Simulation summary

Crystal	Symmetry	System	Method	Remark	Result	measured
Br2 O11 Te6	Cmcm	-	HSE06@PBE	-	calculated band-gap energy 3.65 eV	-
Al1 As1 In2 P2	Cm	+1% strain applied along the [010] axis	DFT-PBE	-	calculated Eg (direct) 0.960 eV	-
As1 O6 Pb1 Sb1	P-31c	-2.4% biaxial strain parallel to (0001)	MACE-MPA-0 (machine-learned potential)	-	energy difference ΔE with respect to the unstrained lattice 14.75 meV atom⁻¹; mean in-plane stress (negative in compression) -7.012 GPa	-
Ni3 Pd1 Si4	Pm	-1.5% biaxial strain parallel to (001)	DFT-PBEsol	-	cell length a 5.170 Å; unit-cell edge length b 3.300 Å; unit-cell edge length c 5.784 Å; crystal density 6.644 g/cc; average nearest-neighbor distance ⟨dNN⟩ 2.291 Å; minimum first-shell coordination distance d_min of Ni 2.225 Å	-
Ga2PAs	Cm	-	GW (G0W0@PBE)	-	calculated Eg (direct) 1.634 eV	GaP0.5As0.5 (alloy, F-43m): smallest direct gap 2.04 eV (polycrystal, 1e+17 carriers per cm³, 300 K, electroreflectance)
Fe4 O11 Sr4	Cmmm	-2% strain applied along the [001] axis	DFT-r2SCAN	-	total magnetic moment per atom 0.92 Bohr magnetons per atom	-
W3MoS2Te6	Pm	-	DFT-PBEsol	-	electronic density of states near the Fermi level (within about 0.4 eV) 0.316 states/eV per atom	-
HfZr2Ti2N5	R-3m	-	DFT-PBEsol	-	cell length a 3.128 Å; unit-cell edge length c 38.02 Å; crystal density 8.143 g/cc; average nearest-neighbor distance ⟨dNN⟩ 2.187 Å; minimum first-shell coordination distance d_min of Hf 2.214 Å; distance from hafnium to the furthest atom in its first coordination sphere 2.214 Å	-
Co2 Ni1 Si6	I4/mmm	+0.8% biaxial strain parallel to (110)	DFT-PBE	-	εzz (z normal to the (110) plane) -0.936 %	-
ScGaAl2N4	P-42m	at 10 GPa	DFT-PBEsol	-	volumetric strain -4.891 %	-
Ge6 S1 Se3 Te2	C2/m	-	rSCAN	doubtful: it includes the strain energy of another functional's geometry	enthalpy of formation -0.07 eV/atom	-
beta-quartz SiO2	-	10 GPa	DFT-HSE06	-	calculated Eg (direct) 7.610 eV	SiO2 (P42/mnm) at ambient pressure: optical gap 8.75 eV (single crystal, 290 K, optical absorption threshold)